Calculated properties

Formula; Space group; System; Theory; Computed bandgap energy [eV]; experimental value
hcp cadmium metal; P6_3/mmc; under uniaxial strain of +1.6% in the [0001] direction; DFT-PBE; 0.00; unstrained Cd (P63/mmc): band gap = 0 eV (a metal, no gap)
γ-TiAl; P4/mmm; -0.8% uniaxial strain along [110]; DFT-PBE; 0.00; unstrained TiAl (phase not stated): band gap = 0 eV (metallic, no gap)
α-hafnium metal; -; [1-100], [11-20] shear strain component = +6.75%; DFT-PBEsol; 0.00; unstrained Hf (hcp, P63/mmc): band gap = 0 eV (a metal, no gap)
ScInN2; R3m; -; GW (G0W0 from PBE); 1.97; -
LiSrP; P6_3/mmc; -; HSE06@PBE; 2.09; -
cubic barium difluoride; -; at p = 8 GPa; GW (G0W0 from LDA); 10.37; BaF2 (Fm-3m) at ambient pressure: band gap = 10.5 eV
AlIn3N4; P3m1; -; GW (G0W0 from PBE); 0.72; -
half-Heusler NiScSb; -; -; DFT-HSE06; 0.43; band gap = 0.38 eV (Arrhenius fit of resistivity)
MgZnO2; R-3m; -; mBJ; 4.56; Mg0.5Zn0.5O (alloy): band gap = 4.5 eV (film)
sphalerite (zinc(II) sulfide); -; -; RPBE; 2.05; band gap = 3.6 eV (sphalerite, at Γ)
rock-salt MgS; Fm-3m; +1.5% uniaxial strain along [110]; GW (G0W0 from PBEsol); 4.01; -
BiMgHg; P4/nmm; -; DFT-r2SCAN; 0.00; -
MgAgAs-type SnAuSc; -; -; DFT-HSE06; 0.32; -
Hg3Sb2; P-3m1; -; r2SCAN+D4; 0.00; -
ZrSiC2; P3m1; -; HSE06@PBE; 1.57; -
Al3AsSb2; P3m1; under uniaxial strain of +1.5% in the [0001] direction; GW (G0W0 from LDA); 0.74; -